DFT results

Task: estimate the optB88-vdW result for BaPtSi3 (I4mm).
Answer: average DOS within approximately ±0.2 eV of the Fermi level 0.335 states/eV per atom

Task: estimate the PET-OMAD-S (machine-learned potential) result for Al2Ga2InN5 (Imm2).
Answer: bulk modulus B 174 GPa

Task: estimate the PET-OMAD-S (machine-learned potential) result for C3Lu2N6 (R-3c).
Answer: volume per atom 14.9 A^3/atom
In the lab, it shows a volume of 15.13 Å³/atom (293 K, diffraction).

Task: estimate the SevenNet-l3i5 (machine-learned potential) result for GdSnAl3 (I4mm) (remark: without LO-TO splitting).
Answer: highest optical phonon frequency at Γ 326 cm-1

Task: estimate the r2SCAN result for BeCd3S2Se2 (R3m) ((10-10) biaxial strain, ε_∥ = +1%, ε_⊥ = 0) (remark: without LO-TO splitting).
Answer: highest optical phonon frequency at Γ 580 cm-1

Task: estimate the WC result for AgTl2AlF6 (Fm-3m) (remark: doubtful: it includes the strain energy of another functional's geometry).
Answer: E_form -2.38 eV atom⁻¹

Q: What does PBEsol give for GeLa3Si2Zn3 (R32)?
A: The E_form is -0.67 eV atom⁻¹.

Q: What does r2SCAN+D3(BJ)-ATM give for C2ClNO (P-1) (under an applied pressure of 6 GPa)?
A: The computed VBM–CBM gap is 2.97 eV.

Q: What does PET-MAD-S 1.6 (machine-learned potential) give for W3Mo3Al2C4 (P3m1)?
A: The G_VRH is 99.53 GPa, the Hill Young's modulus E_H is 260.1 GPa, the C11 is 314.4 GPa, the C12 is 141.3 GPa, the C13 is 183.9 GPa and the C33 is 403.4 GPa.

Q: What does MS-PBEl give for CuLaO6Y2 (Pm)?
A: The E_form is -2.75 eV atom⁻¹.

Task: estimate the PBEsol result for Ag2Cl6SnSr (R3) (remark: doubtful).
Answer: directional harmonic mean hole mass ⟨1/m_h*⟩⁻¹ 1.312 mₑ

Task: estimate the r2SCAN result for Cd4As3P5 (P2).
Answer: G_VRH 26.14 GPa, Hill Young's modulus E_H 66.68 GPa, highest Γ-point phonon frequency of the simulation cell 437.6 cm-1, E_mix (ref. CdAs2 and CdP2, both I4122) 18.03 meV/atom, VRH Poisson's ratio 0.276 and longitudinal acoustic velocity (polycrystalline average) 4.158 km s⁻¹